Calculated properties

Ca3CSe [Pm-3m]
functional: PBEsol+D3(BJ)
remark: doubtful
longitudinal speed of sound in a polycrystal: 5.829 km/s
transverse speed of sound in a polycrystal: 3.648 km/s
elastic Debye temperature: 424.7 K

lithium chromium titanate [Imma]
functional: PBE+U
formation energy: -2.9 eV per atom

zirconium germanate [I4_1/a], +2.25% uniaxial strain parallel to [001]
functional: GLLB-SC
electron effective mass: 0.84 electron masses

WSiC2 [P3m1]
functional: MACE-MPA-0 (machine-learned potential)
volume: 11 Å³ per atom

Si5Ge2Sn3 [R3m], -1.5% biaxial strain in the (0001) plane
functional: PBEsol
strain normal to the (0001) plane: 0.889 %

ordered Cd0.5Zn0.5O [R-3m]
functional: RPBE
volume: 12 Å³ per atom

HfSiC2 [P3m1], biaxially strained by -1% in the (11-20) plane
functional: optB88-vdW
electron effective mass: 0.56 electron masses

AlRh2 [I4/mmm]
functional: PBE
remark: without LO-TO splitting
highest zone-center phonon: 335 cm⁻¹

NaTl-type LiZn
functional: r2SCAN
density of states within about 0.2 eV of the Fermi level: 0.292 states/eV per atom
mean Fermi velocity: 10.65 10⁵ m/s

LaCu2 [P6/mmm]
functional: PBEsol
formation energy: -0.2 eV per atom

Al3Sb2As [P3m1]
functional: PBE
remark: without LO-TO splitting
highest zone-center phonon: 344 cm⁻¹

Ta3AlC2 [P63/mmc]
functional: revPBE+SOC
density of states within about 0.4 eV of the Fermi level: 0.206 states/eV per atom

ordered ZrS1.5Se0.5 [P3m1]
functional: r2SCAN+rVV10
volume: 23 Å³ per atom

Na2CaSe2 [Ibam]
functional: mBJ
electron effective mass: 0.42 electron masses

Mg2SnSiN4 [I-4]
functional: PBE
elastic Debye temperature: 613.6 K

Cd4Al6O12S [I-43m], -1% uniaxial strain parallel to [111]
functional: PBE
lattice constant a: 8.933 Å
density: 3.894 g/cm³
mean distance to the nearest neighbour: 1.885 Å
shortest distance from O to its first shell of neighbours: 1.768 Å
longest distance from O to its first shell of neighbours: 1.772 Å
mean transverse strain: 0.323 %
experiment: unstrained Cd4Al6O12S (I-43m): a = 8.82 Å (powder)

Ba2MgCl4I2 [I4/mmm], under 1 GPa pressure
functional: PBE
calculated band gap: 3.5 eV

PbCdF4 [P4/mmm], +1.5% uniaxial strain parallel to [110]
functional: PBE
hole mass (harmonic mean over directions): 2.401 m_e
energy relative to the unstrained cell: 0.858 meV/atom
uniaxial stress, positive in tension: 1.395 GPa

La3NiMnO8 [Cmcm]
functional: PBE+U
largest spin moment on one atom: 1.970 μB

BiAs5Se2Te7, 2D form, lattice fixed to that of BiSb5Se2Te7
functional: r2SCAN
hole mass (harmonic mean over directions): 0.996 m_e

MgSnBi2 [R3m]
functional: PBE
remark: doubtful
density of states within about 0.2 eV of the Fermi level: 0.199 states/eV per atom

ordered W0.5Mo0.5Se2 [P-6m2]
functional: LDA
volume: 19 Å³ per atom

CdInAlSe4, 2D form
functional: PBE
ionization energy: 5.0 eV

Al3PAs2 [P3m1], biaxially strained by +1% in the (0001) plane
functional: WC
energy relative to the unstrained cell: 2.261 meV/atom
mean in-plane stress, positive in tension: 1.625 GPa

InGa2Al2P5 [Imm2], biaxially strained by -3.6% in the (010) plane
functional: HSE06
calculated band gap: 1.5 eV

magnesium zirconate [P4mm]
functional: PBE+D3(BJ)
remark: doubtful: the cell is unstable against strain in DFT
elastic constant C11: 168.1 GPa
elastic constant C12: 28.56 GPa
elastic constant C13: 57.66 GPa
elastic constant C33: 56.54 GPa
elastic constant C44: -1676 GPa

ordered Sc0.75In0.25N [Cmmm]
functional: PBEsol
calculated smallest direct gap: 0.703 eV

CoRu2O4 [Fd-3m]
functional: WC
remark: doubtful: it includes the strain energy of another functional's geometry
formation energy: -0.8 eV per atom

Sc2GeSnO7 [Cm]
functional: HSEsol
calculated smallest direct gap: 5.348 eV

Ga2AlN2Sb [P3m1]
functional: SevenNet-0 (machine-learned potential)
remark: doubtful: the cell is unstable against strain in DFT
shear modulus (Hill average): 20.34 GPa
Young's modulus (Hill average): 54.96 GPa
elastic constant C11: 160.3 GPa
elastic constant C12: 78.41 GPa
elastic constant C13: 14.28 GPa
elastic constant C33: 80.25 GPa

HfMoWTiO8 [Pmmm], biaxially strained by +2% in the (100) plane
functional: PBE
calculated band gap: 0.0 eV

VWN2Se2 [P4mm], lattice fixed to that of SnWN2Se2
functional: PBE+D3(BJ)
calculated band gap: 0.0 eV